DFT-LDA predicts that Na2NbO6Ta (space group No. 148) (remark: doubtful) has an electron effective mass of 0.47 electron masses.
GGA-PBE predicts that Se6TeW (space group No. 148) has a volume of 25.5 Å³ per atom.
DFT-LDA gives Al2AsGaSb2 (space group No. 156) a volume of 26.5 Å³ per atom.
PET-OMAD-S (machine-learned potential) predicts that GaIn6Sb7 (space group No. 160) (+1.6% biaxial strain in (0001), no Poisson relaxation) has an energy relative to the unstrained cell of 5.667 meV/atom and a mean in-plane stress, positive in tension of 1.664 GPa.
PET-MAD-S 1.6 (machine-learned potential) predicts that SnCd2Te3 (space group I4/mmm) has a shear modulus (Hill average) of 23.86 GPa, a Young's modulus (Hill average) of 60.96 GPa, an elastic constant C11 of 75.53 GPa, an elastic constant C12 of 35.76 GPa, an elastic constant C13 of 26.17 GPa and an elastic constant C33 of 83.72 GPa.
revPBE predicts that PbSi4Ge5 (space group Cm) (remark: doubtful: it includes the strain energy of another functional's geometry) has a formation energy of 0.12 eV per atom.
GGA-PBEsol predicts that TiS (titanium(II) sulfide) (space group No. 194) (uniaxial [0001] strain of -0.8%) has a computed band gap of 0.00 eV.
GFN1-xTB (tight binding) gives SnSi3 (space group Fmm2) a bulk modulus of 76 GPa.
BLYP predicts that a 2D form of PbBr2 (lead(II) bromide) (isotropic in-plane strain of +1.2%) has an electron affinity of 4.01 eV.
GGA-PBE predicts that PtNi3Ge4 (space group Pm) (+0.5% biaxial strain in the (100) plane) has a longest distance from Pt to its first shell of neighbours of 2.936 Å and a strain normal to the (100) plane of -0.505 %.
BLYP predicts that AlN5Y4 (space group No. 166) has a computed band gap of 0.52 eV.
GGA-PBEsol gives ordered Hf0.5Zr0.5C (space group No. 123) a density of 9.777 g/cm³, a mean distance to the nearest neighbour of 2.319 Å, a lattice constant a of 3.280 Å, a lattice constant c of 4.637 Å and a mean distance from the Zr site to its 6 nearest neighbours of 2.319 Å.
Measurements on unstrained SrZrO3 (Pnma) find a volume of 13.79 Å³/atom (diffraction). CHGNet 0.3.0 (machine-learned potential) predicts that SrZrO3 (SZO) (space group No. 63) (-2.25% (001) biaxial strain) has a volume of 14.0 Å³ per atom.
HSE gives FeNaO6Y2 (space group No. 148) (+3% uniaxial deformation along [0001], cell otherwise fixed) a computed band gap of 2.80 eV.
RPBE gives Sr3ReH7 (space group P63/mmc) an electron effective mass of 1.01 electron masses.
HSE06@PBE gives GaAl5P6 (space group P3m1) a computed smallest direct gap of 2.952 eV.